Calculated properties

Compound & Symmetry & Case & experiment & Method & Remark & Result \\
\hline
w-BN & - & +0.8% biaxial strain parallel to (11-20) & - & PBE & - & m$_h$* (harmonic average over directions) 0.692 m_0; energy relative to the unstrained structure 2.348 meV per atom; mean in-plane normal stress in the tension-positive convention 7.780 GPa \\
Zn$_5$CdO$_6$ & No. 25 & +2.4% biaxial strain parallel to (001) & - & PET-OMAD-S (machine-learned potential) & - & energy relative to the unstrained structure 3.535 meV per atom; mean in-plane normal stress in the tension-positive convention 1.897 GPa \\
NiAs-type CrSb & - & external pressure of 5 GPa & - & LDA & doubtful & mean Fermi velocity ⟨v$_F$⟩ 3.228 10⁵ m/s \\
CoMgGe$_2$O$_6$ & No. 15 & - & - & PBE+U & - & cell volume per atom 11 A^3/atom \\
Co2Ni2Al3 & R-3m & +1.2% biaxial strain in the (0001) plane & - & PBEsol & doubtful & net magnetic moment μ 0.5 μB per atom \\
SnTaS$_2$Se$_2$ & - & ultrathin sheet & - & PET-OMat-S (machine-learned potential) & - & E$_f$ -0.6 eV atom⁻¹ \\
Nb$_5$C$_2$N$_3$ & No. 71 & biaxially strained by +2.4% in the (001) plane, cell otherwise fixed & - & PBE & - & D(E) averaged from about 0.2 eV below to about 0.2 eV above E$_F$ 0.447 states/eV per atom; energy relative to the unstrained structure 25.70 meV per atom; mean in-plane normal stress in the tension-positive convention 15.04 GPa \\
ZnHgSeTe & No. 160 & - & - & Stillinger-Weber (force field) & - & cell volume per atom 28 A^3/atom \\
Ni$_2$CoMn & No. 47 & uniaxial strain ε = -1.5% along [001] & - & PBE & - & D(E) averaged from about 0.4 eV below to about 0.4 eV above E$_F$ 1.259 states/eV per atom; maximum spin magnetic moment on a single atom 3.060 Bohr magnetons; energy relative to the unstrained structure 2.096 meV per atom; uniaxial stress (+ tensile, − compressive) -3.963 GPa \\
Fe3CoPd2 & P3m1 & - & - & PBEsol & doubtful: the run may have ended in a false, metastable or unconverged electronic or spin state & E$_f$ 0.1 eV atom⁻¹ \\
NdGaO3 & Pm-3m & - & - & PBE & - & E$_f$ -2.5 eV atom⁻¹ \\
NbScO$_4$ & No. 65 & - & NbScO4 (monoclinic wolframite-type, P2/c): band gap = 4.8 eV (powder, UV-vis diffuse reflectance) & GW (G0W0@LDA) & - & calculated E$_g$ (direct) 3.658 eV \\